Calculated properties

Q: What does PBEsol give for hexagonal FeCo5 in P-62m?
A: The mass density is 9.232 g/cm3, the average nearest-neighbour interatomic distance is 2.452 Å, the length of lattice vector a is 4.261 Å, the length of lattice vector c is 4.010 Å and the mean bond length between the Fe site and its 12 nearest neighbours is 2.462 Å.

Task: estimate the PBEsol result for rhombohedral CrRu2In in R-3m (remark: not the ground state).
Answer: mass density 10.62 g/cm3, average nearest-neighbour interatomic distance 2.653 Å, length of lattice vector a 4.332 Å, length of lattice vector c 10.66 Å and mean bond length between the In site and its 8 nearest neighbours 2.656 Å

Q: What does PBEsol give for tetragonal RaAu2I6 in I4/mmm?
A: The mass density is 6.979 g/cm3, the average nearest-neighbour interatomic distance is 2.843 Å, the length of lattice vector a is 6.093 Å, the length of lattice vector c is 17.71 Å and the average first-shell bond length around the I site is 2.855 Å.

Task: estimate the HSE06 result for cubic KAg3ZrSe4 in P-43m (+0.8% uniaxial strain along [110]).
Answer: mass density 4.602 g/cm3, average nearest-neighbour interatomic distance 2.663 Å, shortest Se nearest-neighbour distance 2.527 Å, longest Se–neighbour distance in the first coordination sphere 3.129 Å and strain averaged over the two transverse directions -0.354 %

Q: What does PBEsol give for orthorhombic Ag2CuMg in Pmm2?
A: The mass density is 7.991 g/cm3, the average nearest-neighbour interatomic distance is 2.730 Å, the length of lattice vector a is 2.969 Å, the b-axis lattice constant is 3.664 Å, the length of lattice vector c is 5.800 Å and the mean bond length between the Mg site and its 14 nearest neighbours is 2.948 Å.

Task: estimate the r2SCAN result for Ti2CuIn in P4/mmm.
Answer: mass density 6.821 g/cm3, average nearest-neighbour interatomic distance 2.802 Å, length of lattice vector a 3.962 Å, length of lattice vector c 4.250 Å and mean bond length between the In site and its 12 nearest neighbours 2.871 Å

Q: What does HSE06 give for orthorhombic K2PtAs2 in Cmcm?
A: The mass density is 4.886 g/cm3, the average nearest-neighbour interatomic distance is 2.802 Å, the length of lattice vector a is 6.512 Å, the b-axis lattice constant is 14.24 Å, the length of lattice vector c is 6.203 Å and the mean bond length between the As site and its 3 nearest neighbours is 2.475 Å.
Experimentally, it has a = 6.465 Å (on the paper's own axes).

Task: estimate the PBEsol result for trigonal La2AgGa3 in P3m1.
Answer: mass density 7.144 g/cm3, average nearest-neighbour interatomic distance 2.832 Å, length of lattice vector a 4.571 Å, length of lattice vector c 7.643 Å and average first-shell bond length around the Ga site 3.009 Å